Computed values

Crystal, Space group, System, expt., Method, Remark, Calculated lowest direct bandgap [eV]
Fr₂Se₃, No. 36, -, -, HSE06, -, 1.807
(100)-oriented Al₂CaTe₄ surface, No. 125, 4.0 Å slab, -, PBEsol, -, 2.133
(100)-oriented GaCd₂AgS₄ surface, No. 121, 11.5 Å slab, bulk GaCd2AgS4 (Pmn21): band gap = 2.15 eV (300 K), r2SCAN, -, 1.718
Pt₂HfS₃Se₃, No. 8, "2D sheet, 1-layer", -, HSE03, -, 1.619
(110)-oriented AgRbC₂ surface, No. 123, 15.8 Å slab, -, HISS, -, 3.921
(112̄0)-oriented LiRbGeF₆ surface, No. 149, 7.8 Å slab, -, HISS+SOC, -, 6.547
(110)-oriented ordered Sn₀.₈Ge₀.₂Se surface, No. 79, 13.1 Å slab, -, LDA, -, 0.573
(110)-oriented PtLaAs surface, No. 109, 7.4 Å slab, -, r2SCAN+SOC, doubtful: the gap is so narrow that the bands may be crossed or inverted, 0.197
(010)-oriented ordered Rb₀.₅K₀.₅C surface, No. 62, 11.4 Å slab, -, HISS, -, 4.087
K2OsO2Cl4, I4/mmm, -, -, HISS, -, 4.279
Rb2PdN2O4Cl2, Cmce, "(001) surface, 11.6 Å film", -, HISS, -, 4.638
(010)-oriented ZnCu₂GeS₂Se₂ surface, No. 31, 13.2 Å slab, "ZnCu2GeS2Se2 (alloy, I-4): band gap = 1.69 eV (film, external quantum efficiency edge)", vdW-DF3-opt1, -, 0.549
(100)-oriented WLiRbO₄ surface, No. 82, 8.6 Å slab, -, HSE06, -, 5.783
GaAlCl4, P21/c, "(001) surface, 9.4 Å film", -, HSE12, -, 5.680
BaCdAsF, P4/nmm, "(100) surface, 13.1 Å film", -, HSE06, -, 1.667
(100)-oriented ordered ZnS₀.₄Se₀.₂Te₀.₄ surface, No. 119, 8.1 Å slab, -, PBEsol, -, 1.429